Calculated properties

C$_{9}$H$_{17}$B$_{9}$FeO$_{2}$ (P$\bar{1}$)
functional: r²SCAN+rVV10
volume: 9.2 Å³/atom

Nb$_{5}$Ga$_{2}$Al (I4/mcm)
functional: r2SCAN
volume: 17.1 Å³/atom

Nd(SeO$_{3}$)Cl (Pnma)
functional: r2SCAN
volume: 17.0 Å³/atom
experiment: volume = 16.87 Å³/atom (diffraction)

C$_{12}$H$_{20}$CoN$_{2}$O$_{12}$ (P$\bar{1}$)
functional: r²SCAN+U+rVV10
volume: 8.6 Å³/atom

Pd$_{3}$PtCu$_{12}$ (P4/mmm)
functional: r2SCAN
volume: 12.4 Å³/atom

RbCdScSe3 (P21/m)
functional: r²SCAN+rVV10
volume: 28.4 Å³/atom

SbCl$_{4}$F (I$\bar{4}$)
functional: r²SCAN+rVV10
volume: 26.4 Å³/atom

Ba28Al11 (Imm2)
functional: r2SCAN
volume: 45.2 Å³/atom